DFT results

formula, space group, case, method, result, experiment
In4B4As3P5, Pmm2, -, DFT-PBEsol, D(E) averaged from about 0.4 eV below to about 0.4 eV above EF 0.109 states/eV per atom, -
MgHfTa2O8, #3, -, DFT-PBEsol, mh* (harmonic average over directions) 2.245 mₑ; modulus of rigidity (Hill average) 74.99 GPa; Hill Young's modulus EH 196.4 GPa; ν (Hill average) 0.310; polycrystalline longitudinal elastic wave velocity vl 5.715 km s⁻¹, -
SbGa3PAs3, #6, -, PBE+SOC, D(E) averaged from about 0.2 eV below to about 0.2 eV above EF 0.157 states/eV per atom, -
Bi2GaInS6, P-6m2, -3% uniaxial strain along [0001], SevenNet-0 (machine-learned potential), strain-induced change in total energy 3.437 meV per atom; uniaxial stress (tension positive) -1.382 GPa, -
ordered WGe0.25Si1.75, #6, "biaxial ε∥ = +0.8%, (001) plane", DFT-PBE, lattice parameter along the a axis 4.611 Å; cell parameter along the b axis 4.627 Å; lattice parameter c 7.920 Å; density 9.873 g/cc; average nearest-neighbour interatomic distance 2.611 Å; shortest bond length from Ge to its first coordination sphere 2.653 Å, -
InGaS3, #148, uniaxial strain ε = +1.5% along [0001], DFT-PBE, average transverse strain -0.343 %, -
6H-carborundum, #186, relaxed from P63mc polymorph 1, GFN1-xTB (tight binding), total-energy difference E − E_P3m1 2.01 meV per atom, -
NiTa2S4, -, atomically thin sheet, PBE+SOC, D(E) averaged from about 0.2 eV below to about 0.2 eV above EF 0.528 states/eV per atom, -
LuAlNb2O8, #8, -, MACE-MPA-0 (machine-learned potential), volume 13.8 Å3/atom, -
YFeSi, #129, -, DFT-PBEsol, D(E) averaged from about 0.2 eV below to about 0.2 eV above EF 0.915 states/eV per atom, -
CeCu3GaAl, #10, "biaxial ε∥ = +2.4%, (010) plane", PET-OMat-S (machine-learned potential), volume 16.8 Å3/atom, -
CaHfAu2Sn4, #123, -, rev-vdW-DF2, D(E) averaged from about 0.2 eV below to about 0.2 eV above EF 0.484 states/eV per atom, -
ordered W0.5Mo0.5O3, #11, "biaxial ε∥ = +2%, (001) plane", WC, effective mass of electrons 0.68 mₑ, -
MnPt2Ni9, #123, -, WC, D(E) averaged from about 0.4 eV below to about 0.4 eV above EF 1.393 states/eV per atom; spin polarization around the Fermi energy -36.63 %; maximum site-projected spin moment 3.274 μ_B, -
Cu2CdSnO4, C2/m, -1.2% biaxial strain in the (100) plane, revPBE, "theoretical direct gap Eg,dir 0.474 eV", -
ScAg2In, #225, -, DFT-PBE, ΔEf -0.31 eV atom⁻¹, -
B2 nickel monoaluminide, -, uniaxial strain ε = -2% along [111], DFT (LDA), D(E) averaged from about 0.2 eV below to about 0.2 eV above EF 0.391 states/eV per atom; Fermi-surface average of vF 7.306 10⁵ m/s; strain-induced change in total energy 5.447 meV per atom; uniaxial stress (tension positive) -7.903 GPa, -
AlNbO4, P-4m2, on the lattice of ScNbO4, DFT-PBE, "average nearest-neighbour interatomic distance 1.945 Å; ⟨dNN⟩ (Al site, 4-fold coordination) 1.952 Å", -
InCuH2O2, #115, at 6 gigapascals, DFT-PBE, volume 10.4 Å3/atom, -
ordered In0.5Ga0.5N, #160, -, DFT-PBEsol, theoretical band gap 0.18 eV, "In0.5Ga0.5N (alloy, wurtzite, P63mc): band gap = 1.75 eV (film, 295 K, optical absorption)"
magnesium silicon nitride, #156, -, PBE+D3(BJ), frequency of the lowest Γ-point optical mode (negative values denote imaginary frequencies) 204.2 1/cm, -
Zr3Ge3N8, #44, uniaxial strain ε = +2% along [001], DFT-PBE, longest Zr–neighbour distance in the first coordination sphere 2.312 Å; average transverse strain -0.533 %, -
NaAlSi, #129, -, SevenNet-l3i5 (machine-learned potential), volume 20.8 Å3/atom, volume = 21.03 Å³/atom (diffraction)
anatase-type SnO2, I41/amd, +2.4% biaxial strain in the (001) plane, PET-OMat-S (machine-learned potential), strain-induced change in total energy 10.27 meV per atom; mean biaxial stress (tension positive) 4.715 GPa, -